According to r²SCAN with HSE06 band edges, Cl on O's site in Bi4Ti3O12 (Pc) (site 2a at 0.22 0.3 0.19) (remark: further charges may be stable) has a reorganisation energy λ for hole capture by a centre of charge 0 of 0.40 eV, a mean energy of the phonons coupled to hole capture by a centre of charge 0 of 62 meV, a vertical emission energy for radiative hole capture by the 0 state of 2.92 eV and a photoluminescence linewidth at room temperature for recombination of a valence-band hole with the defect in charge state 0 of 0.41 eV.

At the r²SCAN+rVV10 level, the 155Gd Mössbauer spectrum of GdNpSe4 (Imm2) shows a quadrupolar coupling constant at the Gd nucleus of -1.02 mm/s, a zz component of the Gd electric-field-gradient tensor in its principal axis system of -2.32 ×10²¹ V/m² and an asymmetry parameter of the electric field gradient at Gd of 0.26.

According to r²SCAN, CaLaNi2Pt6B2 (Cmmm) has a zz component of the B electric-field-gradient tensor in its principal axis system of 0.27 ×10²¹ V/m², a magnitude of CQ(B) of 0.263 MHz and a highest pure quadrupole resonance frequency of boron of 0.150 MHz.

According to r²SCAN+SOC, C14H16N2O8Zn (P-1) has an intrinsic thermopower along the most conductive direction at 900 K of 932 μV/K, an intrinsic Seebeck coefficient along the second most conductive axis at 900 K of -1115 μV/K and a Seebeck coeff. (intrinsic, 3rd most conductive direction, 900 K) of 376 μV/K.

At the r²SCAN level, Ti2Pd8Au (C2/m) shows a magnitude of CQ(Au) of 84.9 MHz and a highest pure quadrupole resonance frequency of gold of 45.7 MHz.

At the G0W0@r²SCAN level, BaV2O5(SeO3) (Pnma) (r²SCAN-relaxed geometry) shows a theoretical energy band gap of 3.45 eV. Experimentally, it has a band gap of 2.13 eV (powder, UV-vis diffuse reflectance).

According to r²SCAN, La2ScHfPt2 (Ibam) has a zz component of the La electric-field-gradient tensor in its principal axis system of 1.70 ×10²¹ V/m², an asymmetry parameter of the electric field gradient at La of 0.54, a magnitude of CQ(La) of 8.47 MHz and a highest pure quadrupole resonance frequency of lanthanum of 1.76 MHz.

At the r²SCAN+rVV10 level, LaBiSe (P4/nmm) shows a lowest plasmon energy ħω_pl of 10.92 eV, a VLT (10 nm film) of 47 % and a spectral width of the indefinite-permittivity range of 1.52 eV.

According to r²SCAN, the Mössbauer hyperfine parameters of 189Os in KOs2O6 (Fd-3m) has a quadrupolar coupling constant at the Os nucleus of -5.22 mm/s, a zz component of the Os electric-field-gradient tensor in its principal axis system of -7.34 ×10²¹ V/m² and an asymmetry parameter of the electric field gradient at Os of 0.28.

At the G0W0@PBE level, sulvanite Cu3VS4 (r²SCAN-relaxed geometry) shows a theoretical energy band gap of 2.09 eV. Measurements on it find a band gap of 1.3 eV (infrared absorption edge).

According to r²SCAN, TiTa2Au (P4mm) has a magnitude of CQ(Au) of 291 MHz and a highest pure quadrupole resonance frequency of gold of 146 MHz.

According to r²SCAN+SOC, Na3CoCr3S8 (R-3m) has an orbital contribution to the Cr magnetic moment with spins oriented along the c axis of -0.019 μB and an orbital magnetic moment of chromium with spins along the a axis of -0.018 μB.

According to r²SCAN+SOC, Mn3Pd3Pt2 (Cmmm) has an orbital contribution to the Pt magnetic moment with spins oriented along the c axis of -0.004 μB.

At the r²SCAN with HSE06 band edges level, a vanadium-on-Hf substitution in Ba2Hf3O8 (C2/m) (Wyckoff site 4h, x = 0, y = 0.26, z = 0.5) shows a ZPL for capture of a valence-band hole (initial charge state 0) of 2.87 eV, a reorganisation energy λ for hole capture by a centre of charge 0 of 1.27 eV, a mean energy of the phonons coupled to hole capture by a centre of charge 0 of 66 meV, a lower bound on the HR factor for hole capture at charge 0 of 19.1, a classical barrier ΔEb for non-radiative hole capture in the 0 charge state of 0.51 eV and a vertical emission energy for radiative hole capture by the 0 state of 1.60 eV.

At the r²SCAN+SOC level, conduction electrons in ordered W0.75Mo0.25S2 (P-6m2) (remark: The undoped crystal's own electrons and holes change the coefficient by 10 μV/K or more up to 10¹⁸ per cm³ at 900 K, and the second set's often at heavier doping and lower temperature too. Those values hang on the gap, and on giving electrons and holes the same relaxation time. r2SCAN usually makes a gap too narrow. HSE06 gives these bands a gap of 1.29 eV) shows a thermopower at 600 K for a doping level of 1e+18 cm⁻³ of -628 μV/K, a thermopower at 600 K for a doping level of 1e+19 cm⁻³ of -431 μV/K and a thermopower at 600 K for a doping level of 1e+20 cm⁻³ of -247 μV/K.

At the G0W0@HSE06 level, CaV2O6 (calcium metavanadate) (C2/m) (r²SCAN-relaxed geometry) shows a theoretical energy band gap of 5.34 eV.

At the r²SCAN+rVV10 with HSE06 band edges level, a Bi-on-Mo substitution in 2H-molybdenum disulfide shows a (-/2-) charge transition level above the VBM of 1.24 eV and a (-/2-) charge transition level below the CBM of 0.23 eV.

At the r²SCAN level, the Mössbauer hyperfine parameters of 193Ir in SrIrSiN (P4/nmm) shows an iridium quadrupole splitting Δ of 4.98 mm/s, a zz component of the Ir electric-field-gradient tensor in its principal axis system of 32.3 ×10²¹ V/m² and an asymmetry parameter of the electric field gradient at Ir of 0.00.

According to r²SCAN+SOC, Mn2WAl (P4/mmm) has an orbital contribution to the Mn magnetic moment with spins oriented along the c axis of 0.030 μB and an orbital magnetic moment of manganese with spins along the a axis of 0.014 μB.

At the r²SCAN level, Sc8C3NS3 (R-3m) shows an interstitial electron count per f.u. of 0.30.

According to r²SCAN, Zr3Ir2Zn (P4/mmm) has a zz component of the Ir electric-field-gradient tensor in its principal axis system of -11.2 ×10²¹ V/m², an asymmetry parameter of the electric field gradient at Ir of 0.00, a magnitude of CQ(Ir) of 221 MHz and a highest pure quadrupole resonance frequency of iridium of 111 MHz.

According to r²SCAN, Zr3Ir2PdZn3 (P-62m) has a magnitude of CQ(Ir) of 639 MHz and a highest pure quadrupole resonance frequency of iridium of 319 MHz.

At the r²SCAN+U level, Mg2MnNbO6 (P1) shows an rms vibrational amplitude of magnesium along a single axis at T = 0 K of 0.050 Å, an rms vibrational amplitude of manganese along a single axis at T = 0 K of 0.037 Å, an rms vibrational amplitude of niobium along a single axis at T = 0 K of 0.032 Å and an rms vibrational amplitude of oxygen along a single axis at T = 0 K of 0.054 Å.

According to r²SCAN+rVV10 with HSE06 band edges, Ir(111) on a Si3N4(10−10) (α-silicon nitride structure) substrate has a Schottky barrier to the conduction band of 4.46 eV.

According to r²SCAN+U, K2AgCuF6 (Fm-3m) has a zz component of the Cu electric-field-gradient tensor in its principal axis system of -1.87 ×10²¹ V/m², a magnitude of CQ(Cu) of 9.97 MHz, a highest pure quadrupole resonance frequency of copper of 4.98 MHz and a zz component of the F electric-field-gradient tensor in its principal axis system of 13.5 ×10²¹ V/m².

According to r²SCAN shifted to the HSE06 gap, RbKF6 (C2/m) has a static refractive index n(0) of 1.96, a refractive index at 589 nm of 2.32, an optical anisotropy Δn in the long-wavelength limit of 2.021, an optical anisotropy Δn (589 nm) of 3.097 and a V-number of 2.0.

At the r²SCAN level, MoPt6Ga (P4/mmm) shows a Curie point temperature of 205 K and a width of the magnon spectrum of 221 meV.

According to HSE, a B vacancy in β-silicon triboride (Wyckoff site 8h, x = 0, y = 0.07, z = 0.73) has a (2+/+) charge transition level above the VBM of 0.25 eV, a (2+/+) charge transition level below the CBM of 1.93 eV, a (+/-) charge transition level above the VBM of 0.27 eV and a (+/-) charge transition level below the CBM of 1.91 eV.

At the r²SCAN+rVV10 shifted to the HSE06 gap level, CH5SeSBr3 (P1) shows an absorption coefficient at 589 nm from direct transitions of 8.8 per μm.

At the r²SCAN+rVV10 level, the Mössbauer hyperfine parameters of 197Au in AuScSnSe3 (Pnma) shows a gold quadrupole splitting Δ of -3.57 mm/s, a zz component of the Au electric-field-gradient tensor in its principal axis system of -33.5 ×10²¹ V/m² and an asymmetry parameter of the electric field gradient at Au of 0.15.

According to G0W0@r²SCAN, plus r²SCAN's shift by spin-orbit coupling, Cu3PS4 (Pmn21) (on the r2SCAN structure) has a theoretical smallest valence-to-conduction band separation at the same k-point of 2.22 eV.

According to r²SCAN+SOC, FeCu6Zn5 (Cmmm) has a magneto-crystalline anisotropy energy density K_MCA of 0.061 MJ/m³, a magnetocrystalline anisotropy energy of 0.056 meV per magnetic atom, a μ₀H_a of 0.61 T, a hardness parameter κ of 1.11 and a theoretical (BH)_max of 12 kJ/m³.